Computed values

vdW-DF3-opt2 predicts that Sc2Al (P63/mmc) has a net moment of 0.00 μB/atom.
vdW-DF3-opt2 gives LuCoC2 (Amm2) a net moment of 0.00 μB/atom.
optB86b-vdW gives orthorhombic LaFeO3 (Pnma) a net moment of 0.60 μB/atom. As measured, it has a saturation moment per atom of 0.0088 μB (orthorhombic perovskite, single crystal, in a saturating field, weak ferromagnetic moment of canted antiferromagnet).
r2SCANh predicts that C15 Ir2Gd has a net moment of 2.37 μB/atom. Experiment gives it a saturation moment per atom of 2.28 μB (cubic Laves).
vdW-DF-cx gives PtGd (No. 62) a net moment of 3.57 μB/atom. Experimentally, PtGd (Pnma) has a saturation moment per atom of 3.35 μB (polycrystal, 4.2 K, spontaneous magnetization).
PBE predicts that cubic VO (remark: in its own antiferromagnetic order) has a net moment of 0.00 μB/atom.
RPBE predicts that EuIn2As2 (P63/mmc) has a net moment of 1.40 μB/atom. Experimentally, it has a saturation moment per atom of 1.38 μB (single crystal, in a saturating field, 2 K, magnetization isotherm).
LDA predicts that CrCl2 (Pnnm) (remark: in its own antiferromagnetic order) has a net moment of 0.00 μB/atom.
OFR2 gives L12 PtFe3 a net moment of 2.15 μB/atom. As measured, PtFe3 (Pm-3m) has a saturation moment per atom of 2.15 μB.
HSE06 gives α-IrV (remark: in its own antiferromagnetic order) a net moment of 0.00 μB/atom.
rVV10 predicts that SnVRh2 (No. 139) has a net moment of 0.31 μB/atom.
B3LYP gives rock-salt YbP (remark: in its own antiferromagnetic order) a net moment of 0.00 μB/atom.
revPBE+D3 predicts that V6BaO11 (No. 194) has a net moment of 0.56 μB/atom.
BEEF-vdW predicts that FePS3 (No. 12) (remark: in its own antiferromagnetic order) has a net moment of 0.00 μB/atom.
OFR2 predicts that Co3S4 (No. 227) (remark: in its own antiferromagnetic order) has a net moment of 0.00 μB/atom.
HSE06+D3 predicts that CdI2-type FeI2 (remark: D3 may have made this false; in its own antiferromagnetic order) has a net moment of 0.00 μB/atom.
r2SCAN0 gives InGdBa2Te5 (No. 36) (remark: in its own antiferromagnetic order) a net moment of 0.00 μB/atom.
optB86b-vdW predicts that Sn3Ce (No. 221) (remark: in its own antiferromagnetic order) has a net moment of 0.00 μB/atom.
BLYP gives delafossite FeCuO2 (remark: in its own antiferromagnetic order) a net moment of 0.00 μB/atom. In the lab, FeCuO2 (R-3m) shows a saturation moment per atom of 1.25 μB (delafossite, rhombohedral, powder, in a saturating field, 8 K, pulsed-field magnetization).
PBE+D3 gives pyrite-type MnTe2 (remark: D3 may have made this false; in its own antiferromagnetic order) a net moment of 0.00 μB/atom.
HSE06 gives Ru2CeSi2 (No. 139) (remark: in its own antiferromagnetic order) a net moment of 0.00 μB/atom.
r2SCAN+rVV10 gives FeCo2Si (No. 225) a net moment of 1.50 μB/atom. Experimentally, it has a saturation moment per atom of 1.492 μB (L2_1 Heusler, 5 K, SQUID magnetometry).
LAK gives Pb3Y5 (No. 193) a net moment of 0.00 μB/atom.
r2SCAN+rVV10 predicts that hexagonal AlCe3 (remark: in its own antiferromagnetic order) has a net moment of 0.00 μB/atom.